Q: What does DFT (PBE) give for arsenic on the germanium site (As_{Ge}) in wurtzite SiGe (P6_3mc, No. 186) (1 in every 24 substituted)?
A: The lattice parameter a is 3.954 Å, the lattice constant c is 6.480 Å, the average bond length at the dopant site (4 nearest neighbors) is 2.464 Å and the change in average atomic volume is 0.151 %.

Q: What does DFT (r2SCAN) give for the (100) surface of Pd3Ag (I4/mmm, No. 139) (3.9 Å thick film)?
A: The work function Φ is 4.82 eV.

Task: estimate the DFT (PBE) result for a neutral O vacancy in Ba2LaTaO6 (R-3) (30-atom cell, from the pure elements) (remark: doubtful: it includes the strain energy of another functional's geometry).
Answer: E_f 6.45 eV

Task: estimate the DFT (PBEsol) result for a neutral germanium-on-silicon antisite (Ge_{Si}) (site 2 of 3) in Ge5Si3 (P1, No. 1) (calculated in a cell of 32 atoms).
Answer: average outward relaxation of the first-neighbor shell around the defect 0.040 Å and largest displacement of a host atom 0.041 Å

Task: estimate the optB88-vdW result for the (001) surface of anosovite-type tritantalum pentanitride (15.4 Å thick film).
Answer: ionization potential 4.81 eV
Measurements on Ta3N5 (orthorhombic, Cmcm) find an ionisation energy of 6.2 eV (nanostructure, UPS).

Q: What does DFT (PBEsol) give for the (10-10) surface of ScCuSi (P-62m, No. 189) (5.5 Å thick film)?
A: The surface energy is 2.08 J m⁻².

Task: estimate the mBJ result for PtPdSe4 (P2_1/c, No. 14).
Answer: calculated max. energy gap near EF 0.371 eV and calculated E_gap (HOMO-LUMO) 0.371 eV

Task: estimate the DFT (LDA) result for the (11-20) surface of tantalum mononitride (P-6m2, No. 187) (7.3 Å thick film).
Answer: average nearest-neighbour interatomic distance 2.116 Å, z_max − z_min of the slab's atomic positions 5.633 Å and min. internuclear distance 2.030 Å